Calculated properties

indium(II) telluride, 2D slab / optB88-vdW / electron affinity 4.23 eV
ZrRuN2 [R-3m], uniaxially strained by -1.5% along [11-20] / SevenNet-0+D3(BJ) (machine-learned potential) / lowest optical phonon at the zone centre (negative if imaginary) -172.1 cm⁻¹
CdMnSSe [Cm] / r2SCAN meta-GGA / mean electron effective mass 0.24 electron masses
K4Cd2CS2 [P4/mmm], under an applied pressure of 2 GPa / DFT (PBEsol) / density of states within about 0.2 eV of the Fermi level 0.464 states/eV per atom
SnSiC2 [R3m] / optB88-vdW / formation energy 0.40 eV per atom
Li2CdPb [Fm-3m] / PET-OMat-S (machine-learned potential) / lowest optical phonon at the zone centre (negative if imaginary) 63.83 cm⁻¹
Zr2HfTiO8 [P1] / DFT-LDA / volume 10.8 Å³ per atom
ScTaCO [P-6m2] / TPSS (remark: doubtful: it includes the strain energy of another functional's geometry) / formation energy -1.56 eV per atom
Al4PAs2Sb [Amm2] / DFT (PBE) (remark: doubtful: it includes the strain energy of another functional's geometry) / formation energy -0.42 eV per atom
CuBiSCl2 [Cmcm] / rev-vdW-DF2 / mean electron effective mass 0.42 electron masses
auricupride (AuCu3) / MS2 / volume 12.8 Å³ per atom [measured: volume 13.08 Å³/atom (diffraction)]
lanthanum orthotantalate [P2/c] / DFT (PBEsol) / lowest optical phonon at the zone centre (negative if imaginary) 102.8 cm⁻¹
Ga2PSb [P4/mmm] / WC / formation energy 0.08 eV per atom
ErSbO4 [I-4m2] / PET-OMat-S (machine-learned potential) / shear modulus (Hill average) 49.73 GPa / Young's modulus (Hill average) 133.5 GPa / elastic constant C11 274.5 GPa / elastic constant C12 53.39 GPa / elastic constant C13 98.48 GPa / elastic constant C33 220.1 GPa
Cu3NbSe3S [R3m], under biaxial strain of +1% in the (11-20) plane / r2SCAN meta-GGA (remark: doubtful) / mean electron effective mass 1.10 electron masses
Sc2HfO5 [Cmc21], -3.6% uniaxial strain along [100] / WC (remark: doubtful) / hole mass (harmonic mean over directions) 1.186 m_e
defect chalcopyrite ZnGa2Se4 [I-4] / DFT (PBE) / bulk modulus 37 GPa [measured: ZnGa2Se4 (defect stannite, I-42m): bulk modulus 47 GPa (powder, 300 K, high-pressure X-ray diffraction)]
Ti2CSn MAX phase [P63/mmc], under biaxial strain of +0.8% in the (0001) plane / DFT (PBEsol) / calculated band gap 0.00 eV
h-boron nitride, under biaxial strain of -1.5% in the (0001) plane / PBE+rVV10L / mean electron effective mass 0.60 electron masses
ZrTiSi2 [P21/m], +1% biaxial strain in the (100) plane, other dimensions held / DFT (PBE) / mean distance to the nearest neighbour 2.566 Å / shortest distance from Ti to its first shell of neighbours 2.634 Å / longest distance from Ti to its first shell of neighbours 2.875 Å
Ba2HfRuO6 [P4/mmm], +1.6% biaxial strain in (001), no Poisson relaxation / DFT-LDA (remark: not the ground state) / net magnetic moment 0.00 μB per atom
Na9Ga4 [Cmcm], under an applied pressure of 1 GPa / DFT-LDA (remark: doubtful) / density of states within about 0.4 eV of the Fermi level 0.393 states/eV per atom
Ga2Al2N3As [Cm], +0.75% uniaxial strain along [001] / DFT (PBE) / volume 13.9 Å³ per atom
PbBe2Ge2 [P4/nmm], +1.5% uniaxial strain along [100] / DFT-LDA / volume 16.3 Å³ per atom